DFT results

PbGaSnH (P3m1, trigonal) by HSE06 => calculated electronic band gap 0.00 eV
ScIrSi3 (I4mm, tetragonal) by r²SCAN+rVV10 => calculated electronic band gap 0.00 eV
InGaScAlO6 (R3), +3% uniaxial strain along [0001] by LDA => calculated electronic band gap 2.61 eV
marcasite-type RuAs2 (Pnnm, orthorhombic), uniaxially strained by -0.75% along [010] by PBE => calculated electronic band gap 0.46 eV [experimental value: unstrained RuAs2 (Pnnm): optical gap 0.8 eV (300 K, direct, approximate)]
RuCo3Si8 (Cmmm, orthorhombic), at a pressure of 2.5 GPa by r2SCAN => calculated electronic band gap 0.00 eV
BaSrHfZrO6 (P4/nmm, tetragonal), shear strain of +4.5% between the [001] and [110] directions by PBE0@PBE => calculated electronic band gap 5.78 eV
Hf2RuVO8 (Cmm2, orthorhombic) by PBEsol => calculated electronic band gap 0.00 eV
C15 ZrFe2 (Fd-3m), -1.5% uniaxial strain along [110] by PBEsol => calculated electronic band gap 0.00 eV
InGa2N3 (C2221, orthorhombic) by LAK => calculated electronic band gap 1.51 eV
ZnCdSeTe (Pmm2, orthorhombic), uniaxially strained by +1% along [010] by PBE+D4 => calculated electronic band gap 0.57 eV
T1-phase NaNbO3 (Cmcm) by HSE06@PBE => calculated electronic band gap 3.63 eV [experimental value: NaNbO3 (perovskite, Pbcm): band gap 3.3 eV]
HfSnSe4 (P-3m1, trigonal) by GW (G0W0 from PBE) => calculated electronic band gap 0.85 eV
TiMoN2 (P-3m1, trigonal), uniaxially strained by +2% along [1-100] by PBE => calculated electronic band gap 0.00 eV
HfZrMo4N6 (R3, rhombohedral) by rSCAN => calculated electronic band gap 0.00 eV
ordered Ta0.5Nb0.5N (Pmm2, orthorhombic), +2% equibiaxial strain in (010) by revPBE => calculated electronic band gap 0.00 eV
high quartz (SiO2) by HSE06 => calculated electronic band gap 7.51 eV [experimental value: SiO2 (hexagonal, P3121): band gap 8.9 eV (direct)]
SrAl2ZrO6 (P4/mmm), on the lattice of BaAl2ZrO6 by HSE06@PBE => calculated electronic band gap 3.53 eV
MgZnO2 (P3m1) by HSEsol => calculated electronic band gap 3.40 eV [experimental value: MgZnO2 (alloy, P63mc): band gap 4.5 eV (film)]
tetragonal PbTiO3 by GW (G0W0 from PBE) => calculated electronic band gap 3.80 eV
InGaPSb (Pmm2, orthorhombic), +2% equibiaxial strain in (001) by B3PW91 (remark: doubtful: the run may have ended in a false, metastable or unconverged electronic or spin state) => calculated electronic band gap 0.27 eV
Pb2ScNbO6 (P4/mmm, tetragonal) by LDA => calculated electronic band gap 1.23 eV [experimental value: Pb2ScNbO6 (alloy, Pm-3m): band gap 3.2 eV (optical absorption edge)]
W3ReS8 (Pmm2), +1.2% uniaxial strain along [001] by GFN1-xTB (tight binding) (remark: doubtful: it relaxed to a cell whose proportions differ from the given one's by over 8%) => calculated electronic band gap 0.00 eV
rhombohedral GeTe, +0.75% equibiaxial strain in (0001) by PBE => calculated electronic band gap 0.61 eV [experimental value: unstrained GeTe (R3m): optical gap 0.8 eV (crystalline, approximate absorption edge, probably Burstein-shifted above the true gap)]
FePt2Ni (Pmmm, orthorhombic), uniaxially strained by +1.2% along [001] by PBEsol => calculated electronic band gap 0.00 eV